Simulation summary

Rb2NaCaF6 in Fm-3m, P = 12 GPa by HISS => lowest optical phonon frequency at Γ (imaginary shown as negative) -64.17 1/cm
A15 IrV$_3$, [001], [110] shear strain component = +2.25% by HSE06 => lowest optical phonon frequency at Γ (imaginary shown as negative) 147.1 1/cm
SnTiO$_4$ in I4$_1$/amd, #141 by BEEF-vdW => lowest optical phonon frequency at Γ (imaginary shown as negative) -121.1 1/cm
wurtzite BP by r²SCAN => lowest optical phonon frequency at Γ (imaginary shown as negative) 224.8 1/cm, isotropic average of the lattice thermal conductivity tensor at 300 K 415.4 W/(m K), lattice thermal conductivity perpendicular to the c axis at 300 K 440.4 W/(m K), lattice thermal conductivity parallel to c (300 K) 365.2 W/(m K), average lattice thermal conductivity of the isotopically pure crystal at 300 K 451.4 W/(m K) [experiment: BP (F-43m): thermal conductivity 350 W/(m K) (300 K); BP (cubic, F-43m): thermal conductivity 500 W/(m K) (298 K); BP (zincblende, F-43m): thermal conductivity 4.6 W/(cm K), or 460 W/(m K)]
Ge$_3$Si$_2$C in P3m1, #156, (10$\bar{1}$0) biaxial strain, ε = -1% by GFN1-xTB (tight binding) => lowest optical phonon frequency at Γ (imaginary shown as negative) 54.73 1/cm
monoclinic GaTe in C2/m, +1.5% uniaxial strain along [010] by rVV10 => lowest optical phonon frequency at Γ (imaginary shown as negative) 38.57 1/cm
Mo2PdSi3 in Amm2, on the lattice of Mo2GeSi3 by HSE06 => lowest optical phonon frequency at Γ (imaginary shown as negative) 35.82 1/cm
Pb2CdSe2Te in P-3m1 by PBEsol => lowest optical phonon frequency at Γ (imaginary shown as negative) 51.61 1/cm